First-principles data

At the mTASK level, B3PAsSb (P3m1) shows a theoretical bandgap energy of 0.75 eV.
At the HSE06 hybrid DFT level, ordered SrS0.5Se0.5 (P4/mmm) shows a theoretical bandgap energy of 3.26 eV.
According to r2SCAN meta-GGA, CsMgAgS2 (Cmme) (biaxially strained by +1.5% in the (010) plane) has a volume per atom of 28.2 Å^3/atom.
In experiments on unstrained BiCuOS0.5Se0.5 (alloy, P4/nmm), the band gap is 0.89 eV (infrared diffuse reflectance). At the HSE06+D3(BJ) level, Cu2Bi2O2SSe (P4mm) (+2.4% strain applied along the [001] axis) shows a theoretical minimum direct band gap of 1.727 eV, a strain-induced change in total energy of 2.304 meV per atom and a uniaxial stress σ (positive in tension) of 1.989 GPa.
According to TPSS, SrCuSi (P4/nmm) has a volume per atom of 21.6 Å^3/atom.
At the ωB97X level, Mg5AsP7 (Cm) shows a theoretical bandgap energy of 5.43 eV.
At the SevenNet-l3i5 (machine-learned potential) level, TaW3N4 (Cmm2) shows an E_f of -0.39 eV per atom.
At the PET-OMat-S (machine-learned potential) level, CaAuPdGe2 (I-4m2) shows an elastic stiffness coefficient c44 of 22.22 GPa, an isotropic Poisson ratio (VRH) of 0.368, an aggregate compressional wave velocity V_P of 3.647 km/s, a v_t (polycrystal) of 1.667 km/s and a Debye temperature from elastic wave velocities of 205.5 K.
At the rev-vdW-DF2 level, BaScPd2Ga2 (P-3m1) shows a density of states within about 0.2 eV of the Fermi energy of 0.776 states/eV per atom.
At the SOGGA level, chalcopyrite BeSiN2 (I-42d) shows a theoretical bandgap energy of 3.30 eV.
According to SevenNet-l3i5+D3(BJ) (machine-learned potential), ordered Hg0.25Mg0.75Te (Amm2) (+1% strain applied along the [001] axis) has a strain-induced change in total energy of 0.179 meV per atom and a uniaxial stress σ (positive in tension) of 0.173 GPa.
According to MACE-MPA-0 (machine-learned potential), InB3N2As2 (Amm2) (remark: without LO-TO splitting) has a highest optical phonon frequency at Γ of 976 1/cm.
According to N12, RhSn2 (Fm-3m) has an elastic stiffness coefficient c44 of 34.92 GPa, an isotropic Poisson ratio (VRH) of 0.351, an aggregate compressional wave velocity V_P of 4.203 km/s, a v_t (polycrystal) of 2.012 km/s and a Debye temperature from elastic wave velocities of 243.9 K.
At the HSE06 hybrid DFT level, ordered Sc0.5In0.5N (P3m1) (-3% strain applied along the [1-100] axis) shows a theoretical bandgap energy of 2.34 eV.
At the MACE-MPA-0 (machine-learned potential) level, MgYSn2 (P4/mmm) shows a volume per atom of 24.6 Å^3/atom.
According to DFT (PBEsol), CaO2 (calcium peroxide) (Immm) (remark: without LO-TO splitting) has a highest optical phonon frequency at Γ of 908 1/cm.
At the HSE06+BSE level, Li5HF4 (R-3m) (+3% biaxial strain in the (0001) plane) shows a binding energy of the lowest zero-momentum exciton of 1.826 eV, a lowest bright exciton energy of 5.099 eV and a BSE refractive index at 589 nm of 1.596.
According to TM, Mg6Pd2Zn (P-3m1) has an E_f of -0.29 eV per atom.
At the DFT (PBEsol) level, MnW3B8 (Fmmm) (remark: not the ground state) shows an isotropic Poisson ratio (VRH) of 0.285, an aggregate compressional wave velocity V_P of 6.671 km/s, a v_t (polycrystal) of 3.656 km/s and a Debye temperature from elastic wave velocities of 594.9 K.
At the HSE06 hybrid DFT level, BAl2As2Sb (Pm) shows a theoretical minimum direct band gap of 1.603 eV.
At the optB88-vdW level, Au4S4IBr3 (P1) (remark: doubtful) shows a hole eff. mass (directional harmonic avg.) of 1.804 m0.
According to DFT-LDA, Pb4SnS3Te2 (Imm2) has a volume per atom of 27.8 Å^3/atom.
At the r2SCAN meta-GGA level, AlBN2 (R3m) (external pressure of 5 GPa) shows a wavenumber of the lowest-lying optical phonon at the Brillouin zone centre (negative if imaginary) of 164.7 1/cm, a mean κ_lat (T = 300 K) of 48.81 W/mK, a 300 K lattice thermal conductivity (LTC) transverse to the c axis of 53.67 W/mK and an average lattice thermal conductivity of the isotopically pure crystal at 300 K of 49.80 W/mK.
According to r2SCAN meta-GGA, ScHfSn (P4/nmm) has a volume per atom of 23.3 Å^3/atom.
According to MACE-MPA-0 (machine-learned potential), In4Al2NAs5 (Pm) has a wavenumber of the lowest-lying optical phonon at the Brillouin zone centre (negative if imaginary) of 44.58 1/cm.
According to vdW-DF2, InB2N2P (I-4m2) has a theoretical bandgap energy of 0.34 eV.
At the DFT-LDA level, pyrite-type lead dioxide (shear strain of +4.5% between the [110] and [001] directions) shows a strain-induced change in total energy of 6.491 meV per atom and a τ of 3.798 GPa.
At the DFT (PBEsol) level, CuAl3As2Te2 (P-4m2) shows a bulk elastic modulus of 65 GPa.
According to DFT-LDA, ZrTa2C3 (Immm) has an E_f of -0.78 eV per atom.
According to DFT (PBEsol), Ag2CuAuGa8 (I4/mmm) has a bulk elastic modulus of 78 GPa.
According to DFT (PBEsol), Al3B2As5 (Imm2) has an E_f of -0.13 eV per atom.
According to DFT (PBEsol), ordered Sr0.5Ca0.5Mg2AlSn (Amm2) has a volume per atom of 25.4 Å^3/atom.